Comparing methods with experiment: lattice constant a

YMn6Sn6 (P6/mmm). Measurements give 5.535 Å and 5.541 Å. Calculations give 5.371 Å with DFT (PBEsol), 5.452 Å with DFT (PBE) and 5.677 Å with DFT (r2SCAN).

Sc3AlN (Pm-3m). Measurements give 4.4 Å (cubic). Calculations give 4.371 Å with DFT (PBEsol), 4.328 Å with DFT-LDA, 4.42 Å with DFT (PBE) and 4.404 Å with DFT (r2SCAN).

BaSe3 (P-421m). Measurements give 7.28 Å (powder, Guinier X-ray diffraction). Calculations give 7.219 Å with DFT (PBEsol) and 7.356 Å with DFT (r2SCAN).

Cs2NpBr6 (Fm-3m). In the lab it is 11.082 Å (diffraction). Calculations give 10.96 Å with DFT (PBEsol).

L12 Fe3Ga (Pm-3m). In the lab it is 3.679 Å (diffraction) and 3.701 Å (diffraction). Calculations give 3.641 Å with DFT (r2SCAN), 3.656 Å with DFT (PBE) and 3.599 Å with DFT (PBEsol).

YbRh2Si2 (I4/mmm). Experiment gives 4.007 Å (tetragonal ThCr2Si2 type, single crystal, x-ray diffraction) and 4.01 Å. Calculations give 4.042 Å with DFT (r2SCAN).

ThB6 (Pm-3m). Measurements give 4.112 Å (cubic), 4.113 Å (cubic) and 4.104 Å (CaB6 type, 298 K, high-temperature X-ray diffraction). Calculations give 4.108 Å with DFT (r2SCAN).

hexagonal FeSe (P63/mmc). In the lab it is 3.64 Å (NiAs type) and 3.61 Å (NiAs type, composition may deviate from nominal). Calculations give 3.827 Å with DFT (PBE).

CrSi2-type VGe2. Measurements give 4.806 Å (C40 (CrSi2 type), metastable, synthesized at high pressure, X-ray powder diffraction). Calculations give 4.777 Å with DFT (r2SCAN) and 4.752 Å with DFT (PBEsol).

MgBe2As2 (P-3m1). Experiment gives 3.781 Å (Guinier powder X-ray diffraction). Calculations give 3.736 Å with DFT-LDA, 3.769 Å with hybrid DFT (HSE06), 3.767 Å with DFT (PBEsol) and 3.779 Å with DFT (r2SCAN).

ThPt4Ge12 (Im-3). In the lab it is 8.592 Å (filled skutterudite), 8.593 Å (powder, 300 K, X-ray diffraction) and 8.593 Å (filled skutterudite). Calculations give 8.627 Å with DFT (r2SCAN).

Cs2NaBiF6 (Fm-3m). Measurements give 9.19 Å (diffraction). Calculations give 8.926 Å with DFT-LDA.